Calculated properties

CdHgZnTe3 [I4mm, No. 107], 1 GPa by vdW-DF-C09 → V/N 26 Å3/atom
C8H7Cl4N2O2 [P21/m, No. 11], 1.5 GPa by r2SCAN+rVV10 → V/N 11 Å3/atom; vs experiment: C8H7Cl4N2O2 (P21/m) at ambient pressure: volume = 11.99 Å³/atom (100 K, diffraction)
VW5Sn2 [P-4m2, No. 115] by MACE-MPA-0 (machine-learned potential) → V/N 16 Å3/atom
TaSn3S2Se6 [P2/m, No. 10] by rev-vdW-DF2 → V/N 25 Å3/atom
LaC2 [C2/c, No. 15] by HSE12s → V/N 17 Å3/atom; vs experiment: LaC2 (I4/mmm): volume = 16.95 Å³/atom (diffraction)
CsLaS2 [R-3m, No. 166], (11-20) biaxial strain, ε = +1.6% by r²SCAN → V/N 34 Å3/atom
NaBaTiBiO6 [F-43m, No. 216] by HSE06 → V/N 13 Å3/atom
WSe2 [P-6m2, No. 187], (0001) biaxial strain, ε = -3% by r2SCAN+D3(BJ) → V/N 20 Å3/atom; vs experiment: unstrained WSe2 (P63/mmc): volume = 20.15 Å³/atom (diffraction)
In3Al2P4Sb [R3m, No. 160] by PBEsol → V/N 25 Å3/atom
Ba2ScNbO6 [Amm2], -1.5% biaxial strain in the (010) plane by PET-OMat-S (machine-learned potential) → V/N 14 Å3/atom
Si3Ge5 [R3m] by GFN1-xTB (tight binding) → V/N 23 Å3/atom
Mo3Si4C7 [R3m, No. 160] by SevenNet-l3i5 (machine-learned potential) → V/N 12 Å3/atom
Ca5P8 [C2/m, No. 12], (001) biaxial strain, ε = +1% by HSE06 → V/N 23 Å3/atom
CoNi2Ga [P4/mmm, No. 123] by TM → V/N 11 Å3/atom
TiMoSiC3 [P3m1, No. 156] by PBEsol → V/N 12 Å3/atom
SO2Cl2 [Fdd2, No. 43], 4 GPa by r2SCAN+D3(BJ) (remark: doubtful: it relaxed to a cell whose proportions differ from the given one's by over 8%) → V/N 17 Å3/atom
NiGa2S4 [C2/m], -3% biaxial strain in the (001) plane by rev-vdW-DF2 → V/N 19 Å3/atom
ZrNiSi [Pnma, No. 62] by r²SCAN → V/N 15 Å3/atom
Sc6Bi2SbTe3 [C2/m, No. 12] by r²SCAN → V/N 26 Å3/atom
ZrCoSi [Pnma, No. 62], (100) biaxial strain, ε = -3% by PBEsol → V/N 14 Å3/atom
Bi2WO6 [C2/m, No. 12] by PET-OMAD-S (machine-learned potential) → V/N 14 Å3/atom; vs experiment: volume = 14.40 Å³/atom (diffraction)
Cd4Hg3S6Se [R3m, No. 160] by PBEsol → V/N 26 Å3/atom
Na2TaBr6 [Fm-3m, No. 225] by r²SCAN → V/N 31 Å3/atom
Fe4IrCoGe2 [P-4m2] by PBEsol → V/N 12 Å3/atom
TeO3 [P-421c, No. 114] by r2SCAN+D3(BJ) → V/N 12 Å3/atom; vs experiment: TeO3 (R-3c): volume = 11.27 Å³/atom (diffraction)
Ca3Mg6Sb2NAs3 [P31m, No. 157] by PBEsol → V/N 24 Å3/atom
21R-SiC [R3m], -1% uniaxial strain along [1-100] by PBEsol → V/N 10 Å3/atom; vs experiment: unstrained SiC (P3m1): volume = 10.33 Å³/atom (diffraction)
Mg2TiO4 [Imma], at 12 GPa by GAM → V/N 10 Å3/atom
TaCu [Pm-3m, No. 221] by PBEsol → V/N 15 Å3/atom
SrNiIn [Pnma, No. 62] by PBEsol → V/N 22 Å3/atom
NbMoCr2N2 [P4mm, No. 99], (001) biaxial strain, ε = -0.5% by r²SCAN → V/N 11 Å3/atom
Cu2ZnBr2I2 [P1, No. 1] by PET-MAD-S 1.6 (machine-learned potential) → V/N 28 Å3/atom